First-principles data

[DFT-PBE] B2 WMo: DOS within ~0.2 eV of EF = 0.535 states/eV per atom
[DFT-PBE] Pb2SbVO6 in Pmm2: DOS within ~0.2 eV of EF = 0.231 states/eV per atom, spin polarisation in the vicinity of the Fermi level = 64.56 %, maximum site-projected spin moment = 0.696 μB
[PBE+SOC] CdRhGe3 in I4mm: DOS within ~0.2 eV of EF = 0.358 states/eV per atom
[DFT-PBEsol] HgTi3 in Pm-3m: DOS within ~0.2 eV of EF = 1.181 states/eV per atom, mean magnitude of the group velocity on the Fermi surface = 2.327 10⁵ m/s
[r2SCAN+rVV10] Mn3Ga in Pm-3n (remark: not the ground state; doubtful): DOS within ~0.2 eV of EF = 1.226 states/eV per atom, spin polarisation in the vicinity of the Fermi level = -28.14 %, maximum site-projected spin moment = 2.710 μB [experiment: Mn3Ga (I4/mmm): ordered moment = 3 μB (powder, for Mn, neutron diffraction)]
[DFT-r2SCAN] WAlN2 in P3m1, +2.4% biaxial strain in (0001), no Poisson relaxation: DOS within ~0.2 eV of EF = 0.686 states/eV per atom, mean magnitude of the group velocity on the Fermi surface = 2.294 10⁵ m/s, E_strained − E_unstrained = 21.04 meV per atom, average in-plane stress (σxx + σyy)/2 (tensile > 0) = 12.30 GPa
[DFT-PBEsol] Ti3VC2N2 in R3m, -4.5% biaxial strain in the (0001) plane, other dimensions held: DOS within ~0.2 eV of EF = 0.364 states/eV per atom, E_strained − E_unstrained = 93.61 meV per atom, average in-plane stress (σxx + σyy)/2 (tensile > 0) = -39.01 GPa
[DFT-PBE] Ti3VSi4 in Pmmm, biaxial ε∥ = +1.5%, (010) plane (remark: doubtful: the average over energy may be far from the value at the Fermi level itself, and can even change the other way): DOS within ~0.2 eV of EF = 0.682 states/eV per atom
[WC] Ba2ZrTe4 in I4/mmm (remark: doubtful): DOS within ~0.2 eV of EF = 0.139 states/eV per atom
[DFT-PBEsol] In2NSb in P-4m2 (remark: doubtful): DOS within ~0.2 eV of EF = 0.394 states/eV per atom, mean magnitude of the group velocity on the Fermi surface = 5.556 10⁵ m/s
[DFT-PBEsol] SnSi2 in P6/mmm: DOS within ~0.2 eV of EF = 0.545 states/eV per atom, mean magnitude of the group velocity on the Fermi surface = 11.10 10⁵ m/s, relative energy vs. the P-3m1 polymorph = 176.5 meV per atom
[DFT-r2SCAN] W2GeSi3 in Cm: DOS within ~0.2 eV of EF = 0.082 states/eV per atom
[DFT-r2SCAN] ZrTa2WC4 in Cmmm, +3% biaxial strain in the (010) plane, other dimensions held: DOS within ~0.2 eV of EF = 0.312 states/eV per atom
[DFT-PBEsol] NbZrN2 in P-6m2: DOS within ~0.2 eV of EF = 0.422 states/eV per atom, mean magnitude of the group velocity on the Fermi surface = 3.496 10⁵ m/s
[revPBE] Lu3Sc5Te in P-62m: DOS within ~0.2 eV of EF = 1.125 states/eV per atom
[DFT-r2SCAN] WNbS4 in P-6m2: DOS within ~0.2 eV of EF = 0.412 states/eV per atom